Computed values

compound; symmetry; system; method; remark; result; expt.
beryllium zinc selenide (Be₃ZnSe₄); P4̄3m, no. 215; I_Se defect, 1 in every 32 substituted; PBEsol; -; "computed widest gap near the Fermi level 2.419 eV; computed gap between filled and empty levels 0.000 eV"; -
YAlO3; Pnma; Ir substituting for Al, 1 in 8; HSE06; -; "computed widest gap near the Fermi level 5.009 eV; computed gap between filled and empty levels 5.009 eV"; -
Pt-Pd-Cu compound PtPd₅Cu₆; C2/m, no. 12; Au_Cu defect (next to 6 Pd and 2 Pt), 1 in every 18 substituted; r2SCAN; -; density of states within about 0.4 eV of the Fermi level 1.075 states/eV per atom; -
lithium thallium selenide (LiTlSe₂); I4̄2d, no. 122; (110) facet, t_film = 4.2 Å; r2SCAN; -; surface energy 0.30 J/m2; -
L12 PuPd3; Pm-3m; -; PBEsol; -; volume 16.4 Å³/atom; volume 17.17 Å³/atom (diffraction)
As1 Cd1 I1 Sr1; R3̄m, no. 166; two-dimensional (2D) nanosheet, 2L; r2SCAN+D3(BJ); -; mean electron mass 0.11 m_e; -
CsYMnBr6; P312; (11-20) surface, 7.0 Å film; PBEsol; -; largest spin moment on one atom 4.294 μB; -
Ag1 F4 Na1 O4 V2; P2/c, no. 13; v_Ag⁰ defect, 48-atom supercell, referenced to the pure elements; PBEsol; -; defect formation energy 1.16 eV; -
Zr3IrGa5; P-62m; -; PBEsol; -; lowest optical phonon at the zone centre (negative if imaginary) 116.3 cm⁻¹; -
platinum tin telluride (PtSnTe); Pca2₁, no. 29; (100) facet, t_film = 13.0 Å; r2SCAN; -; "mean distance to the nearest neighbour 2.638 Å; distance between the film's outermost nuclei 11.56 Å; shortest distance between two atoms 2.553 Å"; -
vanadium hafnium tantalum sulfide (VHf₃TaS₁₀); P3m1, no. 156; neutral vanadium-on-Hf antisite (site 1 of 3), simulation box of 45 atoms; rVV10; -; "density of states within about 0.4 eV of the Fermi level 0.398 states/eV per atom; spin polarisation near the Fermi level 57.59 %; net spin moment of the cell 4.253 μB; largest spin moment on one atom 1.148 μB"; -
Al9 Ga12 Ge2 P19; P1, no. 1; near pair; r2SCAN; -; shortest distance between the two Ge atoms 3.401 Å; -
Ba-Pt-In compound BaPt₄In₆; I4̄2m, no. 121; -; r2SCAN; -; volume 23.0 Å³/atom; -
Pd4Cu3Al2; P-3m1; (10-11) surface, 9.9 Å film; BEEF-vdW; -; work function 4.70 eV; -
D019 Ti3In; P63/mmc; As substituting for In, 25% As; MN15-L; -; density of states within about 0.4 eV of the Fermi level 0.978 states/eV per atom; -
palladium selenide (Pd₅Se); C2/m, no. 12; (010) facet, t_film = 8.7 Å; LDA; -; work function 5.25 eV; -
vanadium telluride (V₃Te₂); I4/mmm, no. 139; -; r2SCAN+D3(BJ); -; energy of formation -0.23 eV/atom; -
ordered InTe₀.₅S₀.₅; Ima2, no. 46; -; PBEsol; -; energy of formation -0.32 eV/atom; -
Cd2 Pb4 Se5 Te1; P3̄m1, no. 164; -; r2SCAN; -; mean electron mass 0.17 m_e; -
nickel chloride; P6₃mc, no. 186; Al_Ni defect, 1 in every 18 substituted; MN15; doubtful; "computed widest gap near the Fermi level 2.174 eV; computed gap between filled and empty levels 2.174 eV"; undoped NiCl2 (phase not stated): band gap 4.7 eV (charge-transfer gap)
Mo3 Nb1 Se4 Te4; P3m1, no. 156; Cr_Mo defect (next to 6 Se), 1 in every 9 substituted; r2SCAN; doubtful: the cells may be in different spin or electronic states, so their differences needn't come from the stated change; "density of states within about 0.4 eV of the Fermi level 0.261 states/eV per atom; spin polarisation near the Fermi level -8.70 %; net spin moment of the cell 2.507 μB"; -
Co-Pt-Ni compound Co₃PtNi₂; C2/m, no. 12; -; HSE06; doubtful: it includes the strain energy of another functional's geometry; energy of formation -0.21 eV/atom; -
lanthanum yttrium lutetium oxide (LaYLu₂O₆); Pmn2₁, no. 31; -; r2SCAN; -; "onset of strong absorption (10 per μm) 5.264 eV; reflectance at 589 nm 12.77 %; refractive index at 589 nm 2.112; extinction coefficient at 589 nm 0.000; refractive index at 193 nm 2.647; extinction coefficient at 193 nm 0.691"; -
(100) Bi1 Br1 Ca4 Te2 surface; I4/mmm, no. 139; t_film = 6.3 Å; rev-vdW-DF2; -; electron affinity 2.91 eV; -